{"formula": "Hf3CN", "sg": "R3m", "case": "(01-18) surface", "xc": "r2SCAN", "surface energy σ [J/m^2]": 2.0}
{"formula": "alpha-mercury", "xc": "r2SCAN+rVV10", "magnetic moment per atom [μ_B/atom]": 0.0}
{"formula": "HgBH₄", "sg": "P4₂/mnm", "xc": "r2SCAN+rVV10", "volume per atom [Å^3/atom]": 12}
{"formula": "HfRuPo", "sg": "F-43m", "xc": "r2SCAN", "enthalpy of formation [eV/atom]": -0.4}
{"formula": "CuBiO₂F", "sg": "P4mm", "xc": "r2SCAN", "theoretical direct band gap [eV]": 1.14}
{"formula": "Co₆LaCa₅N₆", "sg": "P-4m2", "xc": "r2SCAN", "maximum local magnetic moment [Bohr magnetons]": 1.41, "net magnetization [T]": 0.00, "spin polarization ratio at the Fermi energy (absolute value) [%]": 0.00, "energetic preference for ferromagnetism over the lowest-lying alternative ordering [meV per magnetic atom]": -168}
{"formula": "CrSc₂ZnO₆", "sg": "P-1", "xc": "PET-OMat, harmonic, on a structure that the potential relaxed and DFT didn't", "frequency of the softest zone-centre optic mode with a machine-learning interatomic potential (negative when imaginary) [1/cm]": 85, "highest zone-centre mode wavenumber from an ML force field neglecting LO/TO splitting [1/cm]": 713, "lowest vibrational wavenumber among modes that double the unit cell (machine-learned force field, negative when imaginary) [1/cm]": 74, "wavenumber of the largest imaginary mode from a machine-learned force field (written as negative, 0 if absent) [1/cm]": 0, "highest phonon frequency from a machine-learned interatomic potential [1/cm]": 737, "average vibrational frequency calculated with a machine-learned force field [1/cm]": 346}
{"formula": "Ga₂Mn₂Y", "sg": "I4/mmm", "xc": "r2SCAN", "enthalpy of formation [eV/atom]": -0.5}
{"formula": "AlLaSr", "sg": "P2/m", "xc": "r2SCAN", "enthalpy of formation [eV/atom]": -0.3}
{"formula": "(11-1) titanium dioxide surface", "sg": "C2", "xc": "r2SCAN", "remark": "perhaps lowered by a distortion", "surface energy σ [J/m^2]": 1.1, "lab value": "TiO2 (rutile, P42/mnm): mean surface energy = 2.2 J/m² (surface enthalpy)"}
{"formula": "Mn₃BaS₄", "sg": "P3₁21", "xc": "HSE06", "theoretical band gap [eV]": 3.4}
{"formula": "Ag2InGe", "sg": "P21/m", "xc": "r2SCAN", "enthalpy of formation [eV/atom]": 0.0}
{"formula": "Mn₃VNb₂", "sg": "P6₃/mmc", "xc": "r2SCAN", "enthalpy of formation [eV/atom]": -0.1}
{"formula": "cubic calcium titanate", "xc": "r2SCAN", "shear modulus of elasticity [GPa]": 117, "modulus of elasticity [GPa]": 291, "lab value": "CaTiO3 (Pnma): shear modulus = 105.5 GPa (polycrystal, pulse-echo ultrasonics)"}
{"formula": "strontium hexafluorosilicate", "sg": "R-3", "xc": "PBE0", "enthalpy of formation [eV/atom]": -3.7}
{"formula": "(01-13) wurtsalt ZrZnN₂ surface", "xc": "r2SCAN", "remark": "may be polar", "surface energy σ [J/m^2]": 1.6}
{"formula": "AlGaP₂", "sg": "P-4m2", "xc": "r2SCAN", "density [g/cm³]": 3.23, "decomposition energy (negative if stable) [meV per atom]": 4, "cohesive energy (E_coh) [eV/atom]": 3.93}
{"formula": "Hg₃SeS₂", "sg": "Cc", "xc": "HSEsol", "theoretical direct band gap [eV]": 0.09, "density [g/cm³]": 7.90, "decomposition energy (negative if stable) [meV per atom]": 3}
{"formula": "CuBa₂Se₃", "sg": "P4/nmm", "xc": "HSE06", "density [g/cm³]": 5.40}
{"formula": "Fe₅O₇", "sg": "Cm", "xc": "r2SCAN+U", "net moment per magnetic atom from an unconstrained noncollinear calculation [Bohr magnetons]": 0.80}
{"formula": "KCN", "sg": "C2/m", "xc": "r2SCAN", "enthalpy of formation [eV/atom]": -0.4, "lab value": "KCN (Fm-3m): formation enthalpy = -26.9 kcal/mol (298 K)"}
{"formula": "tin", "sg": "P6₁22", "case": "NM calculation", "xc": "r2SCAN", "enthalpy of formation [eV/atom]": 0.0, "lab value": "Sn (gray, Fd-3m): formation enthalpy = -2.1 kJ/mol, or -0.0218 eV/atom (298 K, relative to white Sn)"}
{"formula": "BiPd₆", "sg": "R-3m", "xc": "r2SCAN", "magnetic moment per atom [μ_B/atom]": 0.0}
{"formula": "Cr2P", "sg": "Pnma", "case": "(112) surface", "xc": "PBEsol", "surface energy σ [J/m^2]": 2.2}